* Ca₂Ti₃O₈ in C2/m, (110) face, 10.4 Å slab: DFT (r2SCAN) surface energy 0.96 J/m2
* ZrNi₂In₅ in C2/m: HISS density of states within about 0.4 eV of the Fermi level 0.250 states/eV per atom
* Ni₇Al in Fm-3m: WC density of states within about 0.4 eV of the Fermi level 1.300 states/eV per atom, spin polarisation near the Fermi level -36.24 %, largest spin moment on one atom 0.465 μB
* In₃Ga₂Sn₂ in C2/m: OFR2 density of states within about 0.2 eV of the Fermi level 0.429 states/eV per atom
* La₃FeC₃ in Cmcm, (100) face, 8.6 Å slab: hybrid DFT (HSE06) calculated band gap 0.00 eV
* Ba₃Ni₂O₆ in I4/mmm, cobalt-on-nickel substitution, substituted fraction x = 1/8: DFT (r2SCAN) lattice constant a 3.912 Å, lattice constant c 21.57 Å, mean distance from the doped site to its 5 nearest neighbours 1.893 Å, change in volume per atom 0.559 %
* ordered Cd₀.₇₅Hg₀.₂₅Te in Amm2, indium-on-mercury substitution, substituted fraction x = 1/4: DFT (LDA) (remark: doubtful: it includes the strain energy of another functional's geometry) substitution energy 0.08 eV
* orthorhombic-II hafnia, titanium-on-hafnium substitution, substituted fraction x = 1/16: r2SCAN+D3(BJ)-ATM substitution energy 2.01 eV
* ordered Al₂Se₁.₅S₁.₅ in Cm: r2SCAN+rVV10 mean electron mass 0.54 m_e
* Y₄Pt₆ZnPdCd₄ in Cm: PET-MAD-S 1.6 (machine-learned potential) energy of formation -0.89 eV/atom
* Ga4AlP4Sb in Cm, (010) surface, 7.9 Å film: hybrid DFT (HSE06) calculated smallest direct gap 2.000 eV
* HfZrBi in I4mm, neutral zirconium-site vacancy, supercell of 27 atoms: HISS density of states within about 0.4 eV of the Fermi level 0.450 states/eV per atom
* Y₅Ge₃ in Fmmm, neutral interstitial hydrogen atom, 32-atom host supercell, Y-rich regime: r2SCAN+SOC (remark: doubtful: it includes the strain energy of another functional's geometry) defect formation energy -1.19 eV
* Mn₃Rh in Pm-3m, (111) face, 4.1 Å slab: PET-OMat-S (machine-learned potential) surface energy 2.21 J/m2
* antimony phosphide in P-1: rVV10 density of states within about 0.4 eV of the Fermi level 0.225 states/eV per atom
* Sc₅PtNi₄ in P4/mmm, (110) face, 8.9 Å slab: DFT-PBEsol surface energy 1.42 J/m2
* TaWN in P3m1: PET-OMAD-S (machine-learned potential) elastic constant C44 99.47 GPa, Poisson's ratio (Hill average) 0.369, longitudinal speed of sound in a polycrystal 5.003 km/s, transverse speed of sound in a polycrystal 2.281 km/s, elastic Debye temperature 329.2 K
* CsKMg₂SbAs in Imm2: DFT-PBEsol (remark: doubtful) static permittivity 12.8
* CaMg₄La₅ in P4/mmm: DFT-PBEsol bulk modulus 32 GPa
* MgHg₂STe₂ in Cm: DD-RSH-CAM calculated widest gap near the Fermi level 0.990 eV, calculated gap between filled and empty levels 0.990 eV
* LaGeI in P-3m1, sheet, 2 ML: HSEsol+SOC (remark: doubtful) density of states within about 0.2 eV of the Fermi level 0.260 states/eV per atom
* WV2O6 in P42/mnm, Se substituting for V, 1 in 8: DFT-PBEsol (remark: doubtful: the cell isn't fully relaxed) substitution energy 5.81 eV
* calcium ruthenium trioxide in Cmcm: DFT (r2SCAN) calculated band gap 0.00 eV; vs lab value: CaRuO3 (Pnma): band gap 0 eV (a metal, no gap)
* SrYPt₂P₂ in P-3m1: DFT-PBEsol density of states within about 0.4 eV of the Fermi level 0.350 states/eV per atom